Crystal  Space group  Case  Functional  Result  experiment
sodium oxide  Fm-3m, no. 225  -  HSE  theoretical smallest direct gap 3.400 eV  -
1T-tin disulfide  -  biaxially strained by -1.6% in the (0001) plane  PBE+D3(BJ)  shear modulus (Hill average) 23.74 GPa; Young's modulus (Hill average) 59.26 GPa; elastic constant C11 140.3 GPa; elastic constant C12 38.06 GPa; elastic constant C13 14.14 GPa  -
tetragonal silicon disulfide  -  (001)-plane biaxial strain: -4.5%, cell clamped out of plane  PBE+D3(BJ)  theoretical smallest direct gap 2.419 eV  -
GaLiGe  F-43m, no. 216  -  GGA-PBEsol  volume 17.4 Å³/atom  GaLiGe (P63mc): volume 17.07 Å³/atom (diffraction)